{"compound": "WSbCl", "space_group": "P-6m2, #187", "system": "under an applied pressure of 1 GPa", "method": "PBEsol", "electronic DOS in a window of about ±0.2 eV centered on the Fermi energy [states/eV per atom]": 0.718}
{"compound": "intermetallic Co3Cu4Ti", "space_group": "P3m1, #156", "method": "SevenNet-0 (machine-learned potential)", "formation energy from the elements [eV per atom]": 0.1}
{"compound": "ordered CuIn0.5Al0.5Te2", "space_group": "I-4, #82", "method": "PBEsol", "average volume per atom [A^3/atom]": 28}
{"compound": "PtSe2 (platinum(IV) selenide)", "system": "two-dimensional crystal", "method": "PBE", "ionisation energy [eV]": 5.6}
{"compound": "ZrSi7C8", "space_group": "Pm, #6", "method": "r2SCAN", "density ρ [g/cm³]": 3.606, "mean nearest-neighbour distance [angstrom]": 1.895, "lattice parameter along the a axis [angstrom]": 5.456, "unit cell dimension b [angstrom]": 3.138, "length of lattice vector c [angstrom]": 10.33, "β (conventional cell) [deg]": 90.46}
{"compound": "cubic perovskite potassium metaniobate", "system": "under uniaxial strain of -2.4% in the [111] direction", "method": "MACE-MPA-0 (machine-learned potential)", "average volume per atom [A^3/atom]": 13, "expt.": "unstrained KNbO3 (P4mm): volume = 12.98 Å³/atom (diffraction)"}
{"compound": "TaNbCo4", "space_group": "R-3m", "system": "+4.5% biaxial strain in the (0001) plane", "method": "r2SCAN", "net magnetization [μ_B/atom]": 1.1}
{"compound": "gold rhenium oxide (AuReO4)", "space_group": "I4_1/a, #88", "system": "cell parameters taken from AgReO4", "method": "PBEsol", "m_e* [m_0]": 0.53}
{"compound": "ordered Hf0.75Ti0.25O2", "space_group": "P4/mmm, #123", "system": "under an applied pressure of 20 GPa", "method": "PBE", "change in cell volume [%]": -6.677}
{"compound": "tantalum tungsten sulfide (TaWS4)", "space_group": "P-6m2, #187", "system": "-1% equibiaxial strain in (0001)", "method": "optB88-vdW", "electronic DOS in a window of about ±0.2 eV centered on the Fermi energy [states/eV per atom]": 0.396, "strain energy E_s [meV atom⁻¹]": 3.432, "direction-averaged in-plane stress σ_ip (positive for tension) [GPa]": -2.864}
{"compound": "cubic double perovskite barium yttrium niobate", "system": "-1% equibiaxial strain in (111)", "method": "LDA", "remark": "doubtful: the result may have an error that comes from the set-up or the analysis", "m_e* [m_0]": 0.64}
{"compound": "iron magnesium sulfide (FeMg3S8)", "space_group": "R-3, #148", "method": "GW (G0W0 from PBE)", "theoretical E_gap [eV]": 1.1}